Calculated properties

DFT (PBEsol) gives Sr2RuNbO6 [P4/mmm] (remark: doubtful) a net magnetic moment μ of 0.07 μB/atom.
DFT (PBE) predicts that Hf3NbFe8 [P3m1] has a net magnetic moment μ of 0.97 μB/atom.
DFT (PBEsol) gives TiPtTe4 [P2/m] (pressure: 6 GPa) a net magnetic moment μ of 0.00 μB/atom.
r2SCAN meta-GGA gives L21 MnFe2Al (remark: not the ground state) a net magnetic moment μ of 1.58 μB/atom. In the lab, it shows a saturation moment per atom of 0.395 μB (L2_1).
LAK predicts that Bi2CoAlO6 [P4/mmm] has a net magnetic moment μ of 0.00 μB/atom.
r2SCAN meta-GGA predicts that Cd4FeGaO7 [P63/mmc] has a net magnetic moment μ of 0.39 μB/atom.
PBEsol+U gives Na2NiTiO4 [P2/m] (ε_biax = +1.5% in the (100) plane) a net magnetic moment μ of 0.25 μB/atom.
DFT (PBEsol) predicts that Fe2PtNi5 [Pmmm] (ε_biax = -2.4% in the (100) plane) has a net magnetic moment μ of 1.16 μB/atom.
RPBE predicts that Mn3FeNi12 [P4/mmm] has a net magnetic moment μ of 1.19 μB/atom.
r2SCAN meta-GGA predicts that PdNi3 [Cmmm] (ε_biax = -3.6% in the (100) plane) has a net magnetic moment μ of 0.63 μB/atom. As measured, unstrained Ni0.75Pd0.25 (alloy, Fm-3m) has a saturation moment per atom of 0.59 μB.
DFT (PBE) predicts that Ni2Hg6Zn5 [I-43m] has a net magnetic moment μ of 0.00 μB/atom.
DFT (PBE) predicts that Li2NiMn3O8 [R-3m] (ε_biax = +1% in the (0001) plane) (remark: not the ground state; doubtful) has a net magnetic moment μ of 0.79 μB/atom. Experimentally, unstrained LiNi0.5Mn1.5O4 (cation-ordered cubic spinel, P4332) has a saturation moment per atom of 0.4571 μB (powder, 2 K, VSM magnetization isotherm).
PW91 gives B2 CoFe [Pm-3m] a net magnetic moment μ of 2.22 μB/atom. Experiment gives CoFe (Pm-3m) a saturation moment per atom of 2.4 μB (nearly complete atomic order).
DFT (PBEsol) predicts that Sr2Fe2O5 [Ima2] (spins ferromagnetic) has a net magnetic moment μ of 0.88 μB/atom.
r2SCAN meta-GGA gives KCrW2O8 [C2/m] a net magnetic moment μ of 0.25 μB/atom.
DFT (PBEsol) predicts that Hf2TiVSe8 [Pm] has a net magnetic moment μ of 0.08 μB/atom.